Calculated properties

DFT (PBE) predicts that stannite CdCu2GeSe4 [I-42m] (biaxially strained by +1.5% in the (110) plane) has a calculated E_gap of 0.00 eV. Measurements on unstrained CdCu2GeSe4 (I-42m) find a band gap of 1.14 eV (powder, external quantum efficiency edge).

HSE06@PBE gives Li2CO3 [C2/m] a calculated E_gap of 6.57 eV. When Li2CO3 (C2/c) is measured, the optical gap is 7.5 eV (roughly, between 7.1 and 7.6 eV by the onset's assumed shape, at 295 K, by reflection electron energy loss spectroscopy).

PBE0 gives orthorhombic SnGeSeTe [Pmn21] (biaxially strained by +3% in the (010) plane) a calculated E_gap of 1.54 eV.

HSE06@PBE predicts that cubic perovskite CdCsF3 [Pm-3m] has a calculated E_gap of 5.22 eV.

revPBE gives rhombohedral Cd2SSe [R-3m] a calculated E_gap of 0.00 eV.

GW (G₀W₀@PBE) predicts that ZrO2 [P42/nmc] (at 7.5 GPa) has a calculated E_gap of 5.58 eV. In experiments on ZrO2 (tetragonal, P42/nmc) at ambient pressure, the band gap is 5.8 eV.

GW (G₀W₀@PBE) predicts that trigonal ZnHgS2 [P3m1] (+3% uniaxial strain parallel to [11-20]) has a calculated E_gap of 1.02 eV.

PBE+U gives Cd2SeTe [R3m] (on the lattice of Hg2SeTe) (remark: doubtful: the gap is so narrow that the bands may be crossed or inverted) a calculated E_gap of 0.12 eV.

HSE06@PBE predicts that rhombohedral ZrLa4Si2O12 [R-3] has a calculated E_gap of 6.24 eV.

hybrid DFT (HSE06) gives InGa2P2As [P3m1] (at 6 GPa) a calculated E_gap of 1.41 eV.

PBE0@PBE predicts that a two-dimensional structure of GaS has a calculated E_gap of 3.95 eV.

GFN1-xTB (tight binding) predicts that SiGe [P3m1] (+2% biaxial strain in the (10-10) plane, other dimensions held) has a calculated E_gap of 0.27 eV. Experimentally, Si0.5Ge0.5 (alloy, amorphous) has an optical gap of 1.45 eV (film, hydrogenated a-Si,Ge:H, about 50 at.% Ge, glow discharge, Tauc plot).

hybrid DFT (HSE06) gives monoclinic Pb2SeTe [C2/m] (P2/m atomic arrangement with 50% mixed pairs) a calculated E_gap of 0.90 eV. When PbSe0.5Te0.5 (alloy, Fm-3m) is measured, the band gap is 0.3 eV (300 K, optical gap).

hybrid DFT (HSE06) gives cubic GeSnO3 [Pm-3m] (in the unit cell of GeTiO3) a calculated E_gap of 3.34 eV.

DFT (PBE) predicts that rhombohedral PtWS4 [R3m] has a calculated E_gap of 0.00 eV.

PBE0@PBE predicts that orthorhombic RbOH [Cmcm] (biaxially strained by +1% in the (001) plane) has a calculated E_gap of 5.29 eV.